Computed values

crystal & space group & case & method & remark & volume [Å³ per atom] & expt. \\
\hline
FeAu2Rh & I-4m2 & at 4 GPa & r²SCAN+rVV10 & - & 15 & - \\
Ag1 Ni1 & Pm$\bar{3}$m & - & r²SCAN+rVV10 & - & 14 & - \\
NiZn2Si & I4/mmm & - & HSE06 & - & 13 & - \\
Ca3 Mo1 O6 & R$\bar{3}$ & - & PBEsol & - & 14 & - \\
β1-Cu3Al & Fm-3m & - & AM05 & - & 12 & - \\
In2SbGaAlAs5 & Cm & - & r2SCAN & - & 27 & - \\
As1 B2 P1 & P$\bar{4}$m2 & [100] axis strained uniaxially by -1.2% & rMS-RPBEl & - & 13 & - \\
InTe & R3m & - & HSE06+D3(BJ) & - & 34 & InTe (Fm-3m): volume 29.22 Å³/atom (diffraction) \\
KTlS & P3m1 & - & LDA & - & 29 & - \\
ordered In$_{0.5}$Al$_{0.25}$Ga$_{0.25}$P$_{0.75}$As$_{0.25}$ & Cm & biaxial ε$_{∥}$ = -0.5%, (010) plane & PBEsol & - & 23 & - \\
ordered Sn$_{0.4}$Si$_{0.6}$ & Imm2 & pressure: 4.5 GPa & GFN1-xTB (tight binding) & - & 25 & - \\
HfTa3N4 & Pmmm & - & PET-OMAD-S (machine-learned potential) & - & 11 & - \\
Ba3CaTa2O9 & P-3m1 & - & BEEF-vdW & - & 15 & - \\
lutetium niobate & I4$_{1}$/amd & pressure: 6 GPa & LDA & - & 13 & - \\
Ag3 Ni1 & Pmmm & - & HSE06 & - & 16 & - \\
Ru3 Ta1 Ti2 & P4/mmm & - & vdW-DF3-opt1 & - & 15 & - \\
Ag2CdSe4 & I41/a & at 2 GPa & r2SCAN & doubtful: the cell's symmetry or starting geometry may have kept it from a lower structure & 22 & - \\
orthorhombic tungsten diphosphide & - & biaxial ε$_{∥}$ = -1%, (100) plane & r2SCAN & - & 15 & unstrained WP2 (Cmc21): volume 14.64 Å³/atom (diffraction) \\
FeSi-type RuSi & P213 & -1% biaxial strain in the (111) plane & PET-MAD-S 1.6 (machine-learned potential) & - & 13 & - \\
ScNi4Cu & F-43m & - & MACE-MPA-0 (machine-learned potential) & - & 13 & - \\
TiPdCuIn & F-43m & - & BEEF-vdW & - & 16 & - \\
C2 Cu1 Rb1 & P4$_{2}$/mmc & - & PET-OMat-S (machine-learned potential) & - & 26 & volume 25.13 Å³/atom (diffraction) \\
Br1 Cl3 Cs1 O1 V1 & P1 & biaxial ε$_{∥}$ = +2%, (100) plane & OFR2 & - & 27 & - \\
TaCo2Al & Fm-3m & -0.75% uniaxial strain along [110] & mBEEF & - & 13 & - \\
Ga1 Sn1 Ti2 & I$\bar{4}$m2 & - & optPBE-vdW & - & 18 & - \\
La2 Lu1 O6 Y1 & P$\bar{6}$m2 & - & MS0 & - & 20 & - \\
BaSrPd2Ag & C2 & - & r²SCAN+rVV10 & - & 25 & - \\
Ti2CuAs4 & P-4m2 & - & MACE-MPA-0 (machine-learned potential) & - & 17 & - \\
TiNi2Al & I4/mmm & - & HSE06 & - & 12 & - \\
Ag1 Ir1 Mo5 Ti1 & Pmm2 & - & PET-MAD-S 1.6 (machine-learned potential) & - & 16 & - \\
Sr2PdPt & R3m & - & HSE12 & - & 34 & - \\
Ag1 N2 Ti3 & P6$_{3}$/mmc & - & MACE-MPA-0 (machine-learned potential) & - & 12 & - \\